Computed values

r²SCAN+U predicts that Ra2WMoO6 [I4/mmm] has a formation energy of -2.6 eV per atom.

r²SCAN+rVV10 gives orthorhombic Cd$_3$AsCl$_3$ [Pnma] a volume of 27 Å³ per atom. In experiments on Cd3AsCl3 (Pnma), the volume is 26.93 Å³/atom (diffraction).

r²SCAN+U+rVV10 gives trigonal FePb$_3$As$_8$O$_{24}$ [P$\bar{3}$1m] (remark: the magnetic order is undecided) a largest atomic moment of 3.66 μB, a magnetisation of 0.11 T and a lead of parallel spins over the best other order of 0.0 meV per magnetic atom.

DFT-r2SCAN predicts that monoclinic YLaCl$_6$ [P2$_1$/m] has a net magnetic moment of 0.0 μB per atom.

r²SCAN+rVV10 gives monoclinic ReHgCl$_6$ [C2] a net magnetic moment of 0.0 μB per atom.

DFT-PBE predicts that hexagonal GaNiZr [P$\bar{6}$2m] has a formation energy of -0.7 eV per atom.

DFT-r2SCAN gives rhombohedral CrMnBa$_2$O$_6$ [R$\bar{3}$m] a largest atomic moment of 2.35 μB, a magnetisation of 0.09 T, a size of the spin polarisation at Fermi level of 100 % and a lead of parallel spins over the best other order of -75 meV per magnetic atom.

GW (G0W0 from r²SCAN) predicts that rhombohedral LiPF$_6$ [R$\bar{3}$] (start: r²SCAN) has a calculated band gap of 14.2 eV.

DFT-r2SCAN gives CsNaSi2 [C2/c] a density of 2.61 g/cm³, an energy above competing phases of 7 meV/atom and a cohesive energy of 2.89 eV/atom.

DFT-r2SCAN predicts that orthorhombic Fe$_2$SiP [Pmn2$_1$] (nonmagnetic calculation) has a formation energy of -0.3 eV per atom.

DFT-PBE predicts that Cs2NbTe3 [C2/m] has a calculated band gap of 0.8 eV.

r²SCAN+rVV10 gives tetragonal Ni$_2$La$_2$BaO$_7$ [I4/mmm] a formation energy of -2.6 eV per atom.

DFT-PBE gives rhombohedral GdKCs$_4$O$_4$ [R3] a calculated least direct gap of 1.03 eV.

r²SCAN+U fit to orders predicts that monoclinic CrRbF$_3$ [C2/c] (transition: Curie) has a Curie-Weiss temperature by the fit to orders of 128 K, a magnon bandwidth by the fit to orders of 34 meV and a spin-wave stiffness by the fit to orders of 28 meV Å². In experiments on CrRbF3 (phase not stated), the Curie-Weiss temperature is 0 K (fitted 60-570 K).

r²SCAN+rVV10 with independent particles and HSE06's gap predicts that orthorhombic SnZrSe$_3$ [Pnma] (gap: HSE06, wavelength: 589, thickness: 500) has a spread of the onset of absorption between polarisations of 0.55 eV, an absorption coefficient at 589 nm of 13.29 per μm, a limiting solar efficiency of a film 500 nm thick of 25.7 % and an electronic permittivity by independent particles of 10.07.

r²SCAN+rVV10 predicts that CuPt-ordered In2AsP [R3m] has a shear modulus of 31 GPa and a Young's modulus of 80 GPa.

r²SCAN+U gives triclinic Mn$_6$Ni$_5$K$_6$O$_{23}$ [P1] (remark: the magnetic order is undecided) a net magnetic moment of 0.0 μB per atom.

r²SCAN+rVV10 predicts that orthorhombic Au$_3$Se$_2$Br [Cmcm] has a volume of 25 Å³ per atom.

DFT-r2SCAN predicts that CrV(BO3)2 [R-3] has a formation energy of -2.6 eV per atom.

r²SCAN+rVV10 predicts that cubic PdHgCs$_2$Cl$_6$ [Fm$\bar{3}$m] has a density of 4.81 g/cm³, an energy above competing phases of 27 meV/atom, a cohesive energy of 2.92 eV/atom and a states at Fermi level of 0.10 per eV per atom.

PBEsol, at 300 K with vibrations predicts that orthorhombic AlCuNa$_2$P$_2$ [Ibam] has a volume at 300 K with vibrations by PBEsol of 18.15 Å³ per atom.

DFT-r2SCAN gives orthorhombic FeBaN$_2$ [Cmce] a formation energy of -0.6 eV per atom.

DFT-HSE06 gives RbAuI4 [P21/c] a calculated band gap of 1.8 eV.

DFT-PBE predicts that tetragonal PdK$_2$Cl$_6$ [I4/m] has a formation energy of -1.2 eV per atom. Experimentally, PdK2Cl6 (Fm-3m) has a formation enthalpy of -1188 kJ/mol, or -1.368 eV/atom (298.15 K).